Hf4Ti2SiGe3 (Amm2), -2.4% uniaxial strain along [100] by DFT-r2SCAN -> lattice constant a 3.648 Å, lattice constant b 9.810 Å, lattice constant c 9.787 Å, density 10.01 g/cm³, mean distance to the nearest neighbour 2.626 Å, shortest distance from Ge to its first shell of neighbours 2.529 Å
InLa5Se4 (I4/m, #87) by TM -> density of states within about 0.2 eV of the Fermi level 0.471 states/eV per atom
In5P2As3 (I-4m2, #119) by revPBE0 (remark: doubtful: the k-mesh, or the interpolation on it, may be too coarse) -> theoretical smallest direct gap 1.246 eV [measured: In5P2As3 (alloy, F-43m): band gap = 0.79 eV (film, 77 K, photoluminescence)]
Sc2HfZr3Al6 (Imm2), Imm2 order with 67% unlike pairs by DFT-PBEsol (remark: doubtful: it relaxed to a cell whose proportions differ from the given one's by over 8%) -> density of states within about 0.4 eV of the Fermi level 0.759 states/eV per atom, energy relative to the Imm2 order with 33% unlike pairs -5.447 meV/atom
Ta2NiCl12 (P-1, #2), [100] axis strained uniaxially by -2.4% by DFT (LDA) -> magnetic moment 0.13 μB/atom
delta-titanium hydride by DFT-PBEsol -> volume 7.0 Å³/atom [measured: volume = 7.42 Å³/atom (diffraction)]
FePTe (P21/c) by B3PW91 -> theoretical band gap 2.18 eV
HfBaAsPO8 (Cm, #8), +0.8% (100) biaxial strain by DFT-PBEsol (remark: doubtful) -> hole mass (harmonic mean over directions) 3.808 m_e
Ga4TeSeS2, 2D slab, uniaxially strained by -0.75% along a shortest lattice vector by HSE06+D3(BJ) -> theoretical band gap 2.39 eV
IrPTe (P21/c, #14) by DFT-r2SCAN -> lattice constant a 6.305 Å, lattice constant b 6.064 Å, lattice constant c 6.249 Å, density 10.05 g/cm³, mean distance to the nearest neighbour 2.428 Å, β of the conventional cell 103.9 °
BaCaGeS4 (P21/m) by PET-OMat-S (machine-learned potential) -> lowest optical phonon at the zone centre (negative if imaginary) -66.03 cm⁻¹
wurtzite SnC (P63mc) by TM (remark: doubtful: it includes the strain energy of another functional's geometry) -> formation energy 0.65 eV/atom
Al3In4NAs6 (R3m, #160), +1.5% (0001) biaxial strain by PET-OMAD-S+D3(BJ) (machine-learned potential) -> volume 23.7 Å³/atom
Ga2NP (Cm) by PET-OMat-S (machine-learned potential) -> formation energy -0.30 eV/atom
PdMn2Sc3 (P4/mmm, #123) by PBEsol+SOC -> density of states within about 0.2 eV of the Fermi level 0.987 states/eV per atom, largest spin moment on one atom 1.999 μB, largest orbital moment on one atom, in size 0.013 μB
Ag5Mn3 (P2/m, #10) by DFT-PBEsol -> density 9.284 g/cm³, mean distance to the nearest neighbour 2.766 Å, lattice constant a 5.685 Å, lattice constant b 3.882 Å, lattice constant c 5.708 Å, β of the conventional cell 90.16 °
tetragonal bismuth oxyiodide by r2SCAN+D3(BJ) -> elastic constant C33 28.99 GPa, elastic constant C44 12.32 GPa, Poisson's ratio (Hill average) 0.244
WCuS4 (P2/c, #13), 6 GPa by HISS+SOC -> volume 17.2 Å³/atom
MoNb2ZrC4 (R-3m, #166) by PET-OMAD-S (machine-learned potential) -> volume 11.2 Å³/atom
CsNiIrCl6 (P312) by SevenNet-l3i5+D3(BJ) (machine-learned potential) (remark: without LO-TO splitting) -> highest zone-center phonon 337 cm-1
Pd3Ir (Pm-3m, #221) by PET-OMat-S (machine-learned potential) -> formation energy 0.13 eV/atom
Mn2FePtPd2 (P4mm) by DFT-PBEsol (remark: not the ground state) -> density of states within about 0.2 eV of the Fermi level 0.615 states/eV per atom, spin polarisation near the Fermi level -45.41 %, largest spin moment on one atom 3.753 μB, magnetocrystalline anisotropy per volume (positive for an easy axis) 5.559 MJ/m³, orbital moment of the most magnetic element 0.015 μB
Zr2TaHfGe2 (P4mm, #99) by DFT (LDA) -> volume 18.1 Å³/atom
NaK2GeOF5 (I4mm, #107) by DFT-PBEsol -> volume 14.0 Å³/atom
Sc4CoPd2Zn (R-3m) by DFT (LDA) (remark: doubtful: it includes the strain energy of another functional's geometry) -> formation energy -0.63 eV/atom
Co3U2Si (P63/mmc, #194), +3.6% (0001) biaxial strain by DFT-HSE06 -> magnetic moment 0.47 μB/atom
As2TeSeBr2 (Cm, #8) by DFT (LDA) (remark: doubtful: it includes the strain energy of another functional's geometry) -> energy relative to the Pm order with 46% unlike pairs 91.73 meV/atom
PdSrSb3 (I4mm, #107) by DFT-HSE06 -> formation energy -0.59 eV/atom
Gd4Rb3CsO8 (R-3m, #166) by MACE-MPA-0 (machine-learned potential) -> volume 18.5 Å³/atom
SnAlLiSe4 (I-4, #82) by DFT-PBEsol -> formation energy -0.72 eV/atom
RhZrHf4 (P4/mmm, #123), [001] axis strained uniaxially by -1% by PBEsol+DMFT -> largest lasting moment of a d shell in the paramagnet 0.065 μB, largest instantaneous moment of a d shell 1.224 μB, mass enhancement of the quasiparticles 1.010
Sn3CuPd2 (R-3c) by DFT-r2SCAN -> formation energy -0.32 eV/atom